## cubic KTaO3, substitutional chlorine impurity at the oxygen site (Cl_O), 1/24 substitution
hybrid DFT (HSE06) results
calculated width of the largest electronic gap close to EF: 3.456 eV
calculated occupied-unoccupied gap: 0.000 eV
measured: undoped KTaO3 (Pm-3m): band gap = 3.5 eV (powder, diffuse reflectance)

## corundum-type In2S3
r²SCANh results
calculated width of the largest electronic gap close to EF: 1.593 eV
calculated occupied-unoccupied gap: 1.593 eV
measured: In2S3 (β, I41/amd): band gap = 2.1 eV (indirect)

## Na2MgAlF7 (Imma, #74)
DFT (r2SCAN) results
calculated width of the largest electronic gap close to EF: 7.824 eV
calculated occupied-unoccupied gap: 7.824 eV

## Cd6SeTe5 (R3), Cu substituting for Cd (site 4 of 4), 1 in 12
hybrid DFT (HSE06) results
remark: doubtful: a missing or small moment may come from starting with too little spin, or none
calculated width of the largest electronic gap close to EF: 1.284 eV
total magnetic moment per cell: 0.000 μB
largest local spin magnetic moment μ_spin: 0.000 μB

## SrGa2O4 (Ama2, #40)
hybrid DFT (HSE06) results
calculated width of the largest electronic gap close to EF: 4.531 eV
calculated occupied-unoccupied gap: 4.531 eV
measured: SrGa2O4 (phase not stated): optical gap = 4.7 eV (optical absorption)

## ScGe2TaO8 (I-4m2, #119), neutral vacancy on the germanium sublattice (V_Ge) (site 1 of 2), supercell of 24 atoms
HLE17 results
calculated width of the largest electronic gap close to EF: 1.934 eV
calculated occupied-unoccupied gap: 1.127 eV

## H3GaNF3 (C2), Al substituting for Ga, 1 in 6
DD-r²SCANH results
remark: doubtful: the cells may differ in a second way, such as a distortion that only some of them made, so their differences needn't come from the stated change
calculated width of the largest electronic gap close to EF: 10.98 eV
calculated occupied-unoccupied gap: 10.98 eV

## Sn2Bi3InSe8 (C2/m, #12), substitutional sulfur impurity at the selenium site (S_Se) (next to 3 Bi), 12.5% S substitution
hybrid DFT (HSE06) results
calculated width of the largest electronic gap close to EF: 0.788 eV
calculated occupied-unoccupied gap: 0.788 eV

## RbCrC2O6 (R-3), neutral C interstitial, 40-atom cell
CAM-B3LYP results
calculated width of the largest electronic gap close to EF: 6.880 eV
calculated occupied-unoccupied gap: 6.880 eV
total magnetic moment per cell: 12 μB
largest local spin magnetic moment μ_spin: 2.874 μB

## Sb2Se2Te (R3m)
HSE06+D3(BJ) results
remark: doubtful
calculated width of the largest electronic gap close to EF: 0.640 eV
calculated occupied-unoccupied gap: 0.640 eV

## ordered In0.375Al0.625P0.125As0.875 (R3m, #160), neutral aluminum-on-indium antisite (Al_In) (site 1 of 3), supercell of 48 atoms
hybrid DFT (HSE06) results
calculated width of the largest electronic gap close to EF: 1.554 eV
calculated occupied-unoccupied gap: 1.554 eV

## Ag3Cu3P2S8 (P1, #1)
GW (G0W0@r²SCAN) results
calculated width of the largest electronic gap close to EF: 1.821 eV
calculated occupied-unoccupied gap: 1.821 eV
measured: Ag1.5Cu1.5PS4 (alloy, Pmn21): band gap = 2.37 eV (diffuse reflectance)

## cotunnite HfO2 (Pnma)
hybrid DFT (HSE06) results
calculated width of the largest electronic gap close to EF: 4.909 eV
calculated occupied-unoccupied gap: 4.909 eV
measured: HfO2 (amorphous): band gap = 5.7 eV (electron energy loss spectroscopy)

## ordered In0.25Ga0.75P0.25Sb0.75 (Amm2, #38), substitutional bismuth impurity at the antimony site (Bi_Sb) (next to 3 Ga and 1 In), 1/12 substitution
evGW@r²SCAN results
calculated width of the largest electronic gap close to EF: 0.409 eV
calculated occupied-unoccupied gap: 0.409 eV

## FrTl3I4 (Cmmm)
DFT (PBEsol) results
calculated width of the largest electronic gap close to EF: 2.241 eV
calculated occupied-unoccupied gap: 2.241 eV

## CdSn2S3 (Imm2, #44), neutral vacancy on the cadmium sublattice (V_Cd), supercell of 30 atoms
hybrid DFT (HSE06) results
calculated width of the largest electronic gap close to EF: 0.525 eV
calculated occupied-unoccupied gap: 0.000 eV

## α-PbO2-type GeO2, substitutional cobalt impurity at the germanium site (Co_Ge), 1/8 substitution
B3PW91 results
remark: doubtful: the run may have ended in a false, metastable or unconverged electronic or spin state
calculated width of the largest electronic gap close to EF: 2.086 eV
calculated occupied-unoccupied gap: 2.086 eV
total magnetic moment per cell: 1 μB
largest local spin magnetic moment μ_spin: 0.894 μB
measured: undoped GeO2 (rutile, P42/mnm): band gap = 4.68 eV (10 K, optical absorption)

## ZrTiSnS6, neutral tin-on-titanium antisite (Sn_Ti) in a sheet, supercell of 36 atoms
HISS results
calculated width of the largest electronic gap close to EF: 1.905 eV
calculated occupied-unoccupied gap: 1.905 eV

## NaAg3ZrSe4 (P-43m, #215), substitutional strontium impurity at the sodium site (Sr_Na), 1/4 substitution
DFT (r2SCAN) results
calculated width of the largest electronic gap close to EF: 1.496 eV
calculated occupied-unoccupied gap: 0.000 eV

## Li2CeN2 (P-3m1, #164), substitutional carbon impurity at the nitrogen site (C_N), 1/12 substitution
DD-r²SCANH results
calculated width of the largest electronic gap close to EF: 1.482 eV
calculated occupied-unoccupied gap: 0.000 eV
total magnetic moment per cell: 1 μB
largest local spin magnetic moment μ_spin: 0.305 μB

## Rb3CrO8 (I-42m, #121), substitutional molybdenum impurity at the chromium site (Mo_Cr), 1/4 substitution
DFT (r2SCAN) results
calculated width of the largest electronic gap close to EF: 1.538 eV
calculated occupied-unoccupied gap: 1.538 eV

## ordered Cd0.25Hg0.25Zn0.5Te (Pmm2, #25), neutral vacancy on the zinc sublattice (V_Zn), supercell of 32 atoms
DFT (PBEsol) results
calculated width of the largest electronic gap close to EF: 0.562 eV
calculated occupied-unoccupied gap: 0.000 eV

## ordered CuIn0.5Al0.5O2 (Pmma, #51), substitutional magnesium impurity at the copper site (Mg_Cu) (site 1 of 2), 1/8 substitution
DFT (PBEsol) results
calculated width of the largest electronic gap close to EF: 0.557 eV
calculated occupied-unoccupied gap: 0.000 eV

## ZnIn6P5As2 (C2, #5), well-separated dopants
DFT (r2SCAN) results
calculated width of the largest electronic gap close to EF: 0.836 eV
calculated occupied-unoccupied gap: 0.000 eV